Experimentally, TaC (Fm-3m) has a volume of 11.04 Å³/atom (diffraction).
Task: estimate the r2SCAN result for WC-type TaC.
Answer: average volume per atom 12 Å^3/atom

Q: What does phonons alone in PBEsol, at 300 K give for orthorhombic LiLaSn2 (space group Cmcm, #63)?
A: The electron mean free path at room temperature is 7.8 nm.

Q: What does r2SCAN give for tetragonal Fe2Pd5In (space group P4/mmm, #123)?
A: The theoretical density is 10.56 g cm⁻³, the decomposition energy (negative if stable) is 2 meV per atom, the atomisation energy per atom is 4.34 eV/atom and the density of states at the Fermi level is 0.60 per eV per atom.

Q: What does r2SCAN+rVV10 give for monoclinic Hf4CNCl4 (space group P2/m, #10)?
A: The ΔEf is -1.8 eV/atom.

Task: estimate the r2SCAN result for monoclinic TlAu2InS4 (space group P2/m, #10).
Answer: theoretical Eg (direct) 0.27 eV

Q: What does r2SCAN+rVV10 give for trigonal BaSr2Sb2 (space group P-3m1, #164)?
A: The ΔEf is -1.3 eV/atom.

Q: What does r2SCAN+rVV10 give for Cs3Na3As2 (space group R-3m)?
A: The average volume per atom is 40 Å^3/atom.

Task: estimate the HSE06 result for rhombohedral Rb4BaBi2 (space group R3m, #160).
Answer: theoretical Eg (direct) 0.85 eV

Q: What does r2SCAN+rVV10, from the Fermi surface give for orthorhombic Lu3Ir2Si3 (space group Cmcm, #63)?
A: The ⟨ħω_p⟩ is 2.24 eV.

Q: What does r2SCAN+D4 give for Au(NH3)Br (space group P21/m) (remark: without LO-TO splitting)?
A: The highest-frequency Γ mode without LO–TO splitting is 3542 cm⁻¹.

Q: What does r2SCAN, from the optical spectrum give for CsCl-type ScPd (wavelength: 633, thickness: 10)?
A: The ωp,intra is 6.77 eV.

Task: estimate the r2SCAN+rVV10 result for K4OBr2 (space group I4/mmm).
Answer: decomposition energy (negative if stable) 2 meV per atom

Q: What does r2SCAN+rVV10 give for KF·2H2O (space group Pmc21)?
A: The average volume per atom is 11 Å^3/atom.

Q: What does the learned potential PET-MAD, at its own relaxed structure and not DFT's give for tetragonal Au2InGa2 (space group I4/mmm, #139)?
A: The volume after relaxation with a machine learning potential is 19.58 Å^3/atom, the E_f (MLIP energies, MLIP-relaxed geometries) is -0.137 eV/atom and the energy relative to competing phases from a machine-learning potential at its own optimized geometries is 119 meV per atom.

Q: What does r2SCAN give for Th3B2C3 (space group P2/m)?
A: The r2SCAN square-wire resistivity ρ (w = 8 nm, T = 300 K) is 48.0 μΩ cm.

Task: estimate the r2SCAN result for wurtzite-stannite Li2CdGeS4.
Answer: theoretical density 3.18 g cm⁻³, decomposition energy (negative if stable) -11 meV per atom and atomisation energy per atom 3.49 eV/atom

Task: estimate the r2SCAN result for cubic Li2PdSn (space group Fm-3m, #225).
Answer: net spin moment 0.0 μB per atom

Q: What does the learned potential PET-MAD, at its own relaxed structure and not DFT's give for BaPtHgIn2 (space group I4mm)?
A: The MLIP-relaxed volume is 26.83 Å^3/atom, the MLFF formation energy at the MLFF-optimized geometry is -0.665 eV/atom and the energy relative to competing phases after MLIP-only relaxation is 13 meV per atom.

Q: What does PBE give for orthorhombic ZrNbB2 (space group Amm2, #38)?
A: The ΔEf is -0.7 eV/atom.

Task: estimate the r2SCAN+rVV10 result for BaPbSe2 (space group R-3m).
Answer: theoretical density 6.43 g cm⁻³, decomposition energy (negative if stable) 25 meV per atom and atomisation energy per atom 4.19 eV/atom

Q: What does r2SCAN give for rhombohedral ScTiCN (space group R3m, #160)?
A: The average volume per atom is 11 Å^3/atom.

Q: What does PBEsol give for trigonal TlTe2 (space group P-3m1, #164) (wavelength: 532, thickness: 10)?
A: The metric chroma (C*) is 6, the solar-weighted absorptance of a planar surface is 12 %, the T_vis (10 nm film) is 33 % and the width of the energy window where the principal components of Re ε differ in sign is 0.00 eV.

Task: estimate the r2SCAN result for cubic Ac2Ge3O9 (space group I23, #197).
Answer: clamped-ion dielectric permittivity ε(∞) 3.83, lowest Γ-point optical vibrational wavenumber 81 cm⁻¹, frequency of the highest optical mode at the Γ point (LO–TO splitting included) 706 cm⁻¹ and mean polar phonon frequency 210 cm⁻¹

Task: estimate the r2SCAN result for hexagonal MoTcP2 (space group P-6m2, #187).
Answer: ΔEf -0.6 eV/atom

Q: What does r2SCAN+rVV10, from the Fermi surface give for monoclinic La2SiCl2 (space group C2/m, #12)?
A: The ⟨ħω_p⟩ is 2.03 eV.

Task: estimate the Boltzmann equation in r2SCAN result for orthorhombic AlGeO(BO3) (space group Pnma, #62) (temperature: 300).
Answer: BTE-calculated mean phonon thermal conductivity κph at room temperature using the r²SCAN functional 11.52 W/m-K, lowest directional κL at room temperature (r2SCAN) 8.19 W/m-K, maximum-to-minimum directional phonon thermal conductivity ratio at room temperature from the r²SCAN functional 2.2, mean fractional phonon linewidth ⟨Γ/ω⟩ at room temperature from r²SCAN 1.1 % and fractional contribution of intermode tunnelling to κph at room temperature from the phonon Boltzmann equation in r2SCAN 4 %

Q: What does r2SCAN with independent particles and HSE06's gap give for Ba2ZnMoO6 (space group Fm-3m) (gap: HSE06, wavelength: 589, thickness: 500)?
A: The variation of the optical absorption onset with polarisation is 0.00 eV, the linear absorption coefficient at a wavelength of 589 nm is 0.00 per μm, the theoretical maximum solar cell efficiency for a film 500 nm thick is 0.3 %, the electronic contribution to the relative permittivity at the independent-particle level is 5.05 and the Abbe number is 17.5.

Task: estimate the HSE06 result for orthorhombic CsRb3AuSb (space group Cmcm, #63).
Answer: theoretical E_gap 0.8 eV

Q: What does linear response in r2SCAN give for MgRhTe (space group F-43m)?
A: The EPC constant λ is 0.46.

Task: estimate the r2SCAN+rVV10 result for orthorhombic Cs2Se3S2 (space group P212121, #19).
Answer: net spin moment 0.0 μB per atom

In experiments on LiMoN2 (R3), the formation enthalpy is -390 kJ/mol (high-temperature calorimetry).
Q: What does r2SCAN give for hexagonal LiMoN2 (space group P63/mmc, #194)?
A: The ΔEf is -0.6 eV/atom.

Q: What does r2SCAN+rVV10 give for tetragonal LaOI (space group P4/nmm, #129)?
A: The total (electronic + ionic) dielectric constant is 12.